Calculated properties

* TlCl [Fm-3m]: HSE06 calculated E_g (direct) 3.16 eV [experiment: TlCl (Pm-3m): smallest direct gap = 3.42 eV]
* NaTaN2 [R-3m, #166]: HSE06 calculated E_g (direct) 2.92 eV
* LaSbN2 [C2/c, #15]: HSE06 calculated E_g (direct) 1.45 eV
* Tl2InTaTe4 [I-42m]: HSE06 calculated E_g (direct) 1.60 eV
* copper antimony diselenide [P3m1, #156]: r2SCAN calculated E_g (direct) 0.51 eV
* sodium azide [P63/mmc, #194]: HSE06 calculated E_g (direct) 5.53 eV
* SrBiO3 [R3, #146]: HSE06 calculated E_g (direct) 2.05 eV
* SiH2 [C2/m]: HSE06 calculated E_g (direct) 3.82 eV
* Li2BeSi [F-43m, #216]: r2SCAN calculated E_g (direct) 1.14 eV
* Ag2HgSI2 [Cmc21, #36]: HSE06 calculated E_g (direct) 2.44 eV
* M'-type terbium tantalate: HSE06 (remark: 4f levels left out) calculated E_g (direct) 6.11 eV [experiment: TbTaO4 (C2/c): band gap = 4.0 eV (optical transmittance)]
* strontium orthostannate [Cmce, #64]: HSE06 calculated E_g (direct) 4.72 eV [experiment: optical gap = 4.6 eV (roughly, at an unstated temperature, by optical absorption)]
* bismuth niobate [P21, #4]: HSE06 calculated E_g (direct) 4.21 eV [experiment: BiNbO4 (P-1): band gap = 3.36 eV (powder, diffuse reflectance)]
* 6H hexagonal perovskite Ba3SrTa2O9: HSE06 calculated E_g (direct) 5.74 eV
* SrCaCdAs2 [Cmc21]: HSE06 calculated E_g (direct) 1.35 eV, D_calc 4.81 g cm⁻³, formation energy ΔE_cp relative to the most competing phases -26 meV/atom
* Cr2SeS2 [C2/m, #12]: HSE06 calculated E_g (direct) 0.51 eV
* tetragonal YOCl [P4/nmm]: HSE06 calculated E_g (direct) 6.43 eV
* Sr2ThMn2As4 [C2/m, #12]: HSE06 calculated E_g (direct) 0.98 eV
* K2NiF4-type Rb2MgF4 [I4/mmm, #139]: HSE06 calculated E_g (direct) 8.88 eV
* NaAlO2 [Pna21]: HSE06 calculated E_g (direct) 5.74 eV
* CsAgSe [P4/nmm]: HSE06+D3 calculated E_g (direct) 1.88 eV, D_calc 6.27 g cm⁻³
* palladium metaarsenate [P-31m, #162]: HSE06 calculated E_g (direct) 3.53 eV
* bismuth oxysulfide [Pnnm, #58]: HSE06 calculated E_g (direct) 1.94 eV
* Na2HfWO6 [R-3]: HSE06 calculated E_g (direct) 3.92 eV, D_calc 6.98 g cm⁻³, formation energy ΔE_cp relative to the most competing phases 45 meV/atom